First-principles data

We ran LAK on CaAl2C2 (P-3m1) and found that its atomic volume is 13 Å3/atom.
When ZrTiVO (Immm) is calculated with HSE06 hybrid DFT, the atomic volume is 14 Å3/atom.
When monoclinic CuHg2AlTe4 (Cm) is calculated with HSE06 hybrid DFT, the atomic volume is 31 Å3/atom.
We ran DFT (PBEsol) on tetragonal Rh2IrSb (I4/mmm) and found that its atomic volume is 15 Å3/atom.
When rhombohedral Sn2AsS (R-3m) (-3.6% [11-20] uniaxial strain) is calculated with r2SCAN meta-GGA, the atomic volume is 24 Å3/atom.
When monoclinic AlBN2 (Pc) (+1.5% [001] uniaxial strain) is calculated with rev-vdW-DF2, the atomic volume is 9 Å3/atom.
We ran HSE06 hybrid DFT on tetragonal BaScNi2Si2 (P4mm) and found that its atomic volume is 20 Å3/atom.
When monoclinic La2MoWN6 (Pm) is calculated with BEEF-vdW (remark: doubtful: this method may have relaxed the cell to another structure than the given one), the atomic volume is 14 Å3/atom.
When tetragonal MnRh2Al3 (P4/mmm) (-1.5% equibiaxial strain in (001)) is calculated with HSE06 hybrid DFT, the atomic volume is 14 Å3/atom.
When monoclinic TiPtS2Se2 (C2/m) is calculated with DFT-LDA, the atomic volume is 19 Å3/atom.
We ran r²SCAN+D3(BJ)-ATM+SOC on orthorhombic VRh2Cu (Ama2) and found that its atomic volume is 13 Å3/atom.
We ran r2SCAN meta-GGA on tetragonal Cs2PbI2At2 (I4/mmm) (at a pressure of 1.5 GPa) and found that its atomic volume is 51 Å3/atom.
When orthorhombic SrB2Se4 (Cccm) is calculated with DFT (PBEsol), the atomic volume is 22 Å3/atom.
We ran DFT (PBEsol) on tetragonal SnSiO4 (I-4) (at a pressure of 7.5 GPa) and found that its atomic volume is 12 Å3/atom.
When Zr2Si (I4/mcm) is calculated with r²SCAN+SOC, the atomic volume is 19 Å3/atom. Measurements on it find a volume of 19.29 Å³/atom (diffraction).
When monoclinic La2Y2PSbBi2 (P2/m) (+2.4% equibiaxial strain in (100)) is calculated with DFT-LDA, the atomic volume is 30 Å3/atom.